DFT results

When a film, in (110) orientation, of PtNiAl₂ (about 8 Å thick) is calculated with PBEsol, the lattice constant a is 4.201 Å, the lattice constant b is 5.942 Å, the average distance from each atom to its closest neighbor is 2.496 Å and the thickness between the outermost atoms is 6.438 Å.

When Hᵢ⁰ in orthorhombic Mg₆CdZnO₈ in Cmmm, No. 65 (32-atom cell, from the pure elements) is calculated with PBEsol+D3 (remark: doubtful: it includes the strain energy of another functional's geometry), the defect formation energy is 2.28 eV.

When the (110) surface of Ta4Ru in I4/m (15.3 Å film) is calculated with r²SCAN, the work function is 4.04 eV.

We ran r²SCAN on Cᵢ⁰ in tetragonal La₄Pt in I4/m, No. 87 (25-atom cell) and found that its max. displacement of host atoms is 0.381 Å.

We ran r²SCAN on triclinic Sc₄Cr₂MnReC₂Si₄ in P1, No. 1 (remark: doubtful) and found that its magnetization M is 0.02 μB per atom.

We ran PBEsol on monoclinic Sr₂AuN in P2₁/m, No. 11 and found that its lattice constant a is 3.715 Å, its lattice constant b is 5.196 Å, its unit cell dimension c is 9.587 Å, its crystallographic density Dx is 7.062 g/cm³, its average distance from each atom to its closest neighbor is 2.653 Å and its cell angle beta (conventional cell) is 101.1 deg.

When Y4C2Te in R-3m is calculated with vdW-DF3-opt1, the calculated energy gap is 0.00 eV.

When SrCaAg in C2/m is calculated with PBEsol, the lattice constant a is 12.78 Å, the lattice constant b is 4.359 Å, the unit cell dimension c is 8.799 Å, the crystallographic density Dx is 3.885 g/cm³, the average distance from each atom to its closest neighbor is 3.100 Å and the cell angle beta (conventional cell) is 124.8 deg.

We ran LDA on the (010) orthorhombic Cu₂SiS₃ surface in Fdd2, No. 43 (11.0 Å film) (remark: doubtful: it includes the strain energy of another functional's geometry) and found that its specific surface energy is 0.64 J m⁻².

We ran r²SCAN on a neutral Te-on-Sn antisite (6-fold site) in SrSn2Te3 in Pmc21 (24-atom cell) and found that its net spin magnetization integrated over the cell is 2 Bohr magnetons and its maximum local spin moment is 0.624 Bohr magnetons.

When the (11-20) surface of Ba3SnN in P63/mmc (7.6 Å film) is calculated with vdW-DF3-opt2, the D(E) averaged from about 0.2 eV below to about 0.2 eV above EF is 0.995 states/eV per atom.

When tetragonal Cu₂InGaS₄ in I4̄2m, No. 121 is calculated with HSE06, the calculated largest gap near EF is 1.477 eV and the calculated energy separation between the highest filled and lowest empty states is 1.477 eV.

When La_Ba (7-fold site) in monoclinic Ba₂SnBi₂ in Cc, No. 9 (1 in 12) is calculated with MACE-MPA-0 (machine-learned potential), the substitution energy E_sub is 0.17 eV.

We ran HSE06 on tetragonal AuAl in I4/mcm, No. 140 and found that its calculated energy gap is 0.00 eV. Measurements on AuAl (monoclinic B31, P21/m) find a band gap of 0 eV (metallic, no gap).

We ran LDA on the (001) cubic CsBH₄ surface in F4̄3m, No. 216 (14.4 Å film) and found that its EA is 1.36 eV.

When the (100) tetragonal CaCo₄As₂ surface in P4₂/mnm, No. 136 (14.4 Å film) is calculated with HISS (remark: doubtful: the cells may be in different spin or electronic states, so their differences needn't come from the stated change), the maximum local spin moment is 2.031 Bohr magnetons.

When tetragonal Ta₈Ru in I4/mmm, No. 139 is calculated with r²SCAN, the D(E) averaged from about 0.2 eV below to about 0.2 eV above EF is 0.914 states/eV per atom.

When orthorhombic AuCuZn₂ in Pmmn, No. 59 is calculated with r²SCAN, the D(E) averaged from about 0.4 eV below to about 0.4 eV above EF is 0.252 states/eV per atom.

When Te_S (3-fold site) in monoclinic NaH₂S₂O₄ in C2, No. 5 (1 in 8) is calculated with r2SCAN-L, the calculated largest gap near EF is 2.379 eV and the calculated energy separation between the highest filled and lowest empty states is 2.379 eV.

When Si_Ge in cubic Ti₄Co₇Ge₆ in Im3̄m, No. 229 (1 in 12) is calculated with r2SCAN+rVV10 (remark: doubtful: it includes the strain energy of another functional's geometry), the substitution energy E_sub is -0.64 eV.

We ran MS-B86bl on tetragonal Ce₂TeSeF₂ in P4mm, No. 99 and found that its magnetization M is 0.33 μB per atom.

We ran HLE16 on the (001) orthorhombic RaAg₂SiSe₄ surface in I222, No. 23 (8.4 Å film) and found that its valence band maximum below the vacuum level is 6.42 eV.

We ran PBEsol on the (110) tetragonal RuNi₄ surface in I4/m, No. 87 (7.9 Å film) and found that its calculated energy gap is 0.00 eV.

We ran PBEsol on the (112̄0) rhombohedral ZnSiO₃ surface in R3m, No. 160 (6.3 Å film) and found that its specific surface energy is -0.20 J m⁻².

We ran MACE-MPA-0 (machine-learned potential) on NbNiSn in F-43m and found that its lowest zone-centre optic mode frequency (negative when imaginary) is 194.9 cm^-1.

We ran HSE06 on P_O (next to 2 Ni) in LTO La₂NiO₄ (12.5% P) (remark: doubtful: it relaxed to a cell whose proportions differ from the given one's by over 8%) and found that its D(E) averaged from about 0.4 eV below to about 0.4 eV above EF is 0.052 states/eV per atom, its spin polarization ratio near the Fermi energy is -20.61 %, its net spin magnetization integrated over the cell is 4 Bohr magnetons and its maximum local spin moment is 1.615 Bohr magnetons.

When a vanadium-on-tantalum substitution in orthorhombic TaO₂F in Ima2, No. 46 (1 in 8) is calculated with r²SCAN (remark: doubtful: it includes the strain energy of another functional's geometry), the substitution energy E_sub is 2.61 eV.

We ran HSE06 on the (100) monoclinic Na₅GaGe₂ surface in P2₁/m, No. 11 (11.1 Å film) (remark: doubtful: the gap is so narrow that the bands may be crossed or inverted) and found that its calculated smallest direct gap is 0.666 eV.

We ran r²SCAN on monoclinic Lu₅Ir₂ in C2/c, No. 15 and found that its lattice constant a is 15.12 Å, its lattice constant b is 6.377 Å, its unit cell dimension c is 7.060 Å, its crystallographic density Dx is 12.38 g/cm³, its average distance from each atom to its closest neighbor is 2.743 Å and its cell angle beta (conventional cell) is 96.98 deg. In experiments on it, a = 15.062, b = 6.279, c = 7.073 Å (on the paper's own axes).

When SrZn11 in I41/amd is calculated with vdW-DF2, the D(E) averaged from about 0.4 eV below to about 0.4 eV above EF is 0.211 states/eV per atom.

When Mn substituting for Sc (15-fold site) in Sc2CuGe2 in C2/m (1 in 12) is calculated with HSE06, the D(E) averaged from about 0.4 eV below to about 0.4 eV above EF is 0.360 states/eV per atom, the spin polarization ratio near the Fermi energy is -0.90 %, the net spin magnetization integrated over the cell is 1.906 Bohr magnetons and the maximum local spin moment is 4.335 Bohr magnetons.

We ran PBEsol on a (101) slab of Z phase (NbCrN) (8.3 Å film) and found that its D(E) averaged from about 0.2 eV below to about 0.2 eV above EF is 0.795 states/eV per atom.